Calculations on orthorhombic gallium oxide in Pnma, orthorhombic with DFT-r2SCAN yield an average nearest-neighbor distance of 1.865 Å, a cell parameter a of 5.555 Å, a unit-cell edge length b of 2.914 Å and a mean first-shell distance at the Ga site of 2.323 Å. Calculations on rhombohedral NbSiC<sub>2</sub> in R3m, rhombohedral with DFT-PBEsol yield a Debye characteristic temperature from elastic data of 578.8 K. Calculations on trigonal Ca122 in P-3m1, trigonal with r2SCAN+SOC (remark: not the ground state) yield a N(E) within ~0.2 eV of E<sub>F</sub> of 0.538 states/eV per atom, a max. atomic spin moment m<sub>s</sub> of 2.984 μ_B and a maximum on-site orbital magnetic moment (absolute value) of 0.061 μ_B. Experiment gives CaFe2As2 (orthorhombic low-temperature phase, Fmmm) an ordered moment of 0.8 μB (single crystal, for Fe, neutron diffraction). Calculations on trigonal Al<sub>2</sub>PAs in P3m1, trigonal with DFT-r2SCAN yield an atomic volume of 21.6 A^3/atom. With DFT-r2SCAN, we obtain for Sr2RuN2 in I4/mmm an atomic volume of 19.3 A^3/atom. With HISS, we obtain for Ti2NiH2 in I4/mmm (remark: doubtful: it relaxed to a cell whose proportions differ from the given one's by over 8%) a N(E) within ~0.2 eV of E<sub>F</sub> of 0.384 states/eV per atom. With DFT-r2SCAN, we obtain for rhombohedral TaNbCuAl<sub>3</sub> in R3m, rhombohedral (uniaxial strain ∥ [1-100]: -2%) a cell parameter a of 5.043 Å, a c-axis length of 11.94 Å, a mass per unit volume of 7.835 g/cm^3, an average nearest-neighbor distance of 2.612 Å, a shortest Ta–X distance (X in the first shell) of 2.905 Å and a longest Ta–neighbour distance in the first coordination sphere of 3.140 Å. Calculations on orthorhombic SrCaPt<sub>2</sub>Ge<sub>2</sub>Si<sub>4</sub> in Amm2, orthorhombic with r2SCAN-L yield a N(E) within ~0.4 eV of E<sub>F</sub> of 0.313 states/eV per atom. Calculations on Pb3GeSn2 in P3m1 with DFT-PBEsol yield a bulk modulus B<sub>0</sub> of 36 GPa. With optB88-vdW, we obtain for rhombohedral CdPbF<sub>6</sub> in R-3, rhombohedral an atomic volume of 15.2 A^3/atom. Calculations on Cu2AgSn2 in P-3m1 with DFT-PBEsol yield a Drude ħω_p (rms average over x, y and z) of 7.280 eV, an ω<sub>p</sub> (basal plane) of 6.671 eV, a Drude plasma energy ħω_p along the c axis of 8.365 eV, a product of resistivity and electron mean free path, averaged over directions of 9.992 10⁻¹⁶ Ω m², an ab-plane ρ × λ of 11.57 10⁻¹⁶ Ω m² and a product of resistivity and electron mean free path along the c direction of 7.853 10⁻¹⁶ Ω m². Calculations on tetragonal Pd<sub>3</sub>Zn in I4/mmm, tetragonal with DFT (LDA) yield an atomic volume of 13.9 A^3/atom. With M08-SO, we obtain for trigonal W<sub>4</sub>S<sub>3</sub>Se<sub>5</sub> in P3m1, trigonal (under biaxial strain of -1.2% in the (0001) plane) a theoretical min. direct gap of 3.703 eV. Calculations on cubic MnPd<sub>2</sub>Pb in Fm-3m, cubic (under biaxial strain of +2.4% in the (001) plane) with DFT-PBEsol yield a theoretical band gap E<sub>g</sub> of 0.00 eV. With PET-OMAD-S (machine-learned potential), we obtain for Ga2AlN2P in Cm a Debye characteristic temperature from elastic data of 578.3 K. Calculations on rhombohedral Sc<sub>4</sub>PdNi<sub>2</sub>Cu in R-3m, rhombohedral (under biaxial strain of -0.5% in the (10-10) plane) with DFT-PBEsol yield an atomic volume of 16.0 A^3/atom.